Simulation summary

L12 Cu3Ag [Pm-3m] by linear response in r2SCAN => EPC constant λ (r2SCAN, SOC-corrected where applicable) 0.16
(OF2)(PF5) [P-1] by r2SCAN+rVV10 => magnetic moment 0.0 Bohr magnetons per atom
antifluorite Mg2Sn by r2SCAN+rVV10 => shear modulus 37 GPa, Young's modulus 88 GPa; vs expt.: shear modulus 34.2 GPa (single crystal, isotropic average of measured single-crystal elastic constants)
orthorhombic YF3 [Pnma, no. 62] by DFT (r2SCAN) => calculated density 5.06 g/cm³, energy relative to competing phases -1051 meV/atom, cohesive energy (E_coh) 6.18 eV/atom; vs expt.: density 5.069 g/cm³ (orthorhombic YF3 type, X-ray density, X-ray diffraction), cohesive energy 6.14 eV per atom (heats of formation)